DFT results

When CuZn2GaTe4 (I-42m) is calculated with r2SCAN, the maximum directional lattice thermal conductivity at 300 K from the Boltzmann transport equation with r2SCAN is 12.24 W/m-K.

We ran perturbation theory (r2SCAN) on Cd1 Cl4 Cu2 (I-42m) (temperature: 900, bands: hse06, carriers: electrons, doping: 19) and found that its optical dielectric constant (AMSET input) is 3.8.

We ran r2SCAN+rVV10 on HgPb2Sb2 (I4/mmm) and found that its density is 8.17 g/cm^3, its energy above the lowest-energy combination of other phases is 127 meV per atom, its energy of cohesion is 2.41 eV/atom and its total density of states (TDOS) at EF is 0.12 per eV per atom.

When Fe5 Mn3 (Cmmm) is calculated with r2SCAN, the enthalpy of formation is 0.08 eV/atom.

We ran Boltzmann equation in the hybrid HSE06 on O6 Sn1 Ti2 (P-31m) and found that its HSE06 BTE fraction of phonon thermal conductivity arising from intermode tunneling at 300 K is 8.41 %, its lattice thermal conductivity anisotropy ratio κ_max/κ_min at 300 K (BTE, HSE06) is 1.04, its HSE06 Boltzmann-transport lattice thermal conductivity κl along the poorest-conducting direction at 300 K is 7.56 W/m-K, its average phonon linewidth-to-frequency ratio at 300 K from the Boltzmann transport equation with HSE06 is 6.18 %, its average lattice thermal conductivity at 300 K from the Boltzmann transport equation (HSE06) is 7.78 W/m-K and its isotropically averaged κph for 20 nm grains at 300 K at the HSE06 level is 3.18 W/m-K.

When Sr2CuGeSi2 (Fmmm) is calculated with phonons alone in r2SCAN, at 300 K, the r2SCAN electron mean free path at 300 K is 17.2 nm.

In experiments on Ag3 Sb1 (Pmmn), the formation enthalpy is -0.5199 kJ/mol (powder). We ran OFR2 on Ag3 Sb1 (Pmmn) and found that its enthalpy of formation is 0.05 eV/atom.

We ran strained cells' levels (r2SCAN, without spin-orbit coupling) on P1 Se2 (P2_1) and found that its hole deformation potential is 1.0 eV.

We ran r2SCAN on Cu1 La1 O1 Sb1 (P4/nmm) and found that its shear modulus G is 26 GPa and its Young's modulus E is 69 GPa.

When Mg2Mn(PO4)2 (P21/c) is calculated with r2SCAN+U, the maximum local moment m_max is 4.26 Bohr magnetons, the magnetic polarization J is 0.00 T and the magnetic energy difference ΔE = E_other − EFM (lowest-energy other order) is -2 meV per magnetic atom.

We ran r2SCANh on Ag2MgGeSe4 (Pc) and found that its ε∞ is 6.19, its lowest zone-center optical phonon frequency is 27 cm-1 and its ω_max(Γ) with LO–TO splitting is 311 cm-1.

When Ca3 F2 Sn1 (Cmcm) is calculated with r2SCAN, the bulk modulus B is 45 GPa.

When La7Sn3N2 (Cmmm) is calculated with r2SCAN, the density is 6.80 g/cm^3, the energy above the lowest-energy combination of other phases is 38 meV per atom, the energy of cohesion is 4.98 eV/atom and the total density of states (TDOS) at EF is 0.56 per eV per atom.

We ran r2SCAN on Ag2 F6 In1 (P321) and found that its maximum local moment m_max is 0.36 Bohr magnetons, its magnetic polarization J is 0.09 T, its abs((N_↑ − N_↓)/(N_↑ + N_↓)) at EF is 100 % and its magnetic energy difference ΔE = E_other − EFM (lowest-energy other order) is 13 meV per magnetic atom.

We ran r2SCAN on Cu1 Pd1 S2 (C2/m) and found that its bulk modulus B is 53 GPa.

We ran r2SCAN on the Ge1 Si7(111) surface (P-43m) (remark: may be polar) and found that its specific surface energy is 1.62 J/m2.